First-principles data

crystal	space group	system	functional	remark	result	experiment
MgZn3O4	P21/m	N replacing O (next to 3 Mg and 3 Zn), 1 in every 16 substituted	HSE06 hybrid DFT	-	calculated largest eigenvalue gap in the neighborhood of the Fermi level 1.807 eV; calculated occupied-unoccupied gap 0.000 eV; total magnetic moment per cell 1 μ_B; maximum local spin moment 0.584 μ_B	MgZn3O4 (alloy, P63mc): band gap = 3.83 eV (film, optical absorption)
2H-carborundum	-	-	DFT-LDA	-	calculated largest eigenvalue gap in the neighborhood of the Fermi level 2.158 eV; calculated occupied-unoccupied gap 2.158 eV	band gap = 3.3 eV (2H)
cotunnite-type SnCl2	Pnma	Bi substituting for Sn, 25% Bi	DFT-LDA	-	calculated largest eigenvalue gap in the neighborhood of the Fermi level 1.771 eV; calculated occupied-unoccupied gap 0.000 eV	undoped SnCl2 (Pnma): band gap = 3.9 eV
GeSi3	P-4m2	-	HSE06 hybrid DFT	-	calculated largest eigenvalue gap in the neighborhood of the Fermi level 1.014 eV; calculated occupied-unoccupied gap 1.014 eV	-
Pb8Se5Te3	C2/m	Sb replacing Te (site 1 of 2), 1 in every 9 substituted	HSE06 hybrid DFT	-	calculated largest eigenvalue gap in the neighborhood of the Fermi level 0.723 eV; calculated occupied-unoccupied gap 0.000 eV	-
HfZr2S3Se3	-	neutral Zr vacancy (site 2 of 2) in a sheet, 27-atom cell	HSEsol	-	calculated largest eigenvalue gap in the neighborhood of the Fermi level 2.147 eV; calculated occupied-unoccupied gap 2.147 eV	-
Y2ScInN4	R3m	Al replacing In, 1 in every 4 substituted	GGA-PBEsol	-	calculated largest eigenvalue gap in the neighborhood of the Fermi level 0.679 eV; calculated occupied-unoccupied gap 0.679 eV	-
RbLi2SbBr6	R-3	-	HSE06 hybrid DFT	-	calculated largest eigenvalue gap in the neighborhood of the Fermi level 3.709 eV; calculated occupied-unoccupied gap 3.709 eV	-
Cd5ZnTe6	I222	Se substituting for Te (next to 3 Cd and 1 Zn), 1 in 12	HSE06 hybrid DFT	-	calculated largest eigenvalue gap in the neighborhood of the Fermi level 0.968 eV; calculated occupied-unoccupied gap 0.968 eV	-
WMo4S8Se2	Cm	Br replacing S (site 4 of 8), 1 in every 24 substituted	HSE06 hybrid DFT	-	calculated largest eigenvalue gap in the neighborhood of the Fermi level 0.600 eV; calculated occupied-unoccupied gap 0.600 eV; total magnetic moment per cell 1 μ_B; maximum local spin moment 0.495 μ_B	-
Ga4BAs5	I-4	-	rVV10	-	calculated largest eigenvalue gap in the neighborhood of the Fermi level 0.797 eV; calculated occupied-unoccupied gap 0.797 eV	-
Rb5CoTeO2	P4/mmm	Ca replacing Rb (10-fold site), 1 in every 20 substituted	HSE06 hybrid DFT	doubtful	calculated largest eigenvalue gap in the neighborhood of the Fermi level 1.429 eV; total magnetic moment per cell 9 μ_B	-
Tl2HgSe2	P21/c	neutral Se vacancy, 30-atom cell	CAM-B3LYP	doubtful: the k-mesh, or the interpolation on it, may be too coarse	calculated largest eigenvalue gap in the neighborhood of the Fermi level 3.519 eV; calculated occupied-unoccupied gap 3.519 eV	-
copper zinc tin sulphide (Cu2ZnSnS4)	I-42m	As replacing Sn, 1 in every 4 substituted	HSE06 hybrid DFT	-	calculated largest eigenvalue gap in the neighborhood of the Fermi level 0.441 eV; calculated occupied-unoccupied gap 0.000 eV	-
BaBPO5	P3121	S substituting for O (next to 1 B and 1 P), 1 in 15	mBJ	-	calculated largest eigenvalue gap in the neighborhood of the Fermi level 7.050 eV; calculated occupied-unoccupied gap 7.050 eV	-
magnesium ditelluride (MgTe2)	Pnnm	-	vdW-DF-C09	-	calculated largest eigenvalue gap in the neighborhood of the Fermi level 0.729 eV; calculated occupied-unoccupied gap 0.729 eV	-
spinel nickel orthogermanate	-	-	AM05	-	calculated largest eigenvalue gap in the neighborhood of the Fermi level 0.514 eV; calculated occupied-unoccupied gap 0.514 eV	-
Sc2In3N5	R3m	-	HSE06 hybrid DFT	-	calculated largest eigenvalue gap in the neighborhood of the Fermi level 1.802 eV; calculated occupied-unoccupied gap 1.802 eV	-
zinc monoxide (ZnO)	F-43m	-	DD-r²SCANH	-	calculated largest eigenvalue gap in the neighborhood of the Fermi level 2.452 eV; calculated occupied-unoccupied gap 2.452 eV	band gap = 3.27 eV (zinc blende)
Bi4Si6O17Br	Pm	-	BEEF-vdW	-	calculated largest eigenvalue gap in the neighborhood of the Fermi level 3.267 eV; calculated occupied-unoccupied gap 0.000 eV	-
Na2YAgI6	R3	neutral I monovacancy (3-fold site), 30 atoms per supercell	HISS	-	calculated largest eigenvalue gap in the neighborhood of the Fermi level 4.012 eV; calculated occupied-unoccupied gap 0.189 eV; total magnetic moment per cell 1 μ_B; maximum local spin moment 0.218 μ_B	-
RbHgTlCl6	P312	neutral O interstitial, 27 atoms per supercell	DFT-LDA	-	calculated largest eigenvalue gap in the neighborhood of the Fermi level 1.474 eV; calculated occupied-unoccupied gap 1.474 eV	-
K3NaAg2As2	Pm	-	DFT-LDA	-	calculated largest eigenvalue gap in the neighborhood of the Fermi level 0.793 eV; calculated occupied-unoccupied gap 0.793 eV	-
LaPO4	P6222	-	HSE06 hybrid DFT	-	calculated largest eigenvalue gap in the neighborhood of the Fermi level 7.055 eV; calculated occupied-unoccupied gap 7.055 eV	LaPO4 (P21/c): optical gap = 8.0 eV (host exciton creation energy near 10 K)
ScBi3O6	P21/c	neutral Sc vacancy, 40-atom cell	HSE06 hybrid DFT	doubtful	calculated largest eigenvalue gap in the neighborhood of the Fermi level 1.032 eV	-
YSnF7	P21	La replacing Y, 1 in every 4 substituted	HISS	-	calculated largest eigenvalue gap in the neighborhood of the Fermi level 8.806 eV; calculated occupied-unoccupied gap 8.806 eV	-
Ge2Bi2STe4	R3m	neutral Te monovacancy (next to 3 Bi), 36 atoms per supercell	HSE06 hybrid DFT	-	calculated largest eigenvalue gap in the neighborhood of the Fermi level 0.457 eV; calculated occupied-unoccupied gap 0.457 eV	-
GeSi2	Fmmm	Ga substituting for Ge (next to 2 Ge and 2 Si), 1 in 12	HSE06 hybrid DFT	-	calculated largest eigenvalue gap in the neighborhood of the Fermi level 0.382 eV; calculated occupied-unoccupied gap 0.000 eV	-
Pb7SeTe6	P-1	neutral Pb monovacancy (site 1 of 4), 28 atoms per supercell	HSE06 hybrid DFT	-	calculated largest eigenvalue gap in the neighborhood of the Fermi level 1.246 eV; calculated occupied-unoccupied gap 0.000 eV	-
FeAsO4	P-1	Mn substituting for Fe, 1 in 10	RS-DDH	-	calculated largest eigenvalue gap in the neighborhood of the Fermi level 3.779 eV; calculated occupied-unoccupied gap 3.779 eV; total magnetic moment per cell 1 μ_B; maximum local spin moment 4.068 μ_B	-
Na2CdGe2S6	Cc	-	GGA-PBEsol	-	calculated largest eigenvalue gap in the neighborhood of the Fermi level 2.218 eV; calculated occupied-unoccupied gap 2.218 eV	-
InAlAsSb	Pmn21	neutral As-on-Al antisite defect, 32 atoms per supercell	CAM-B3LYP	-	calculated largest eigenvalue gap in the neighborhood of the Fermi level 2.329 eV; calculated occupied-unoccupied gap 2.329 eV	-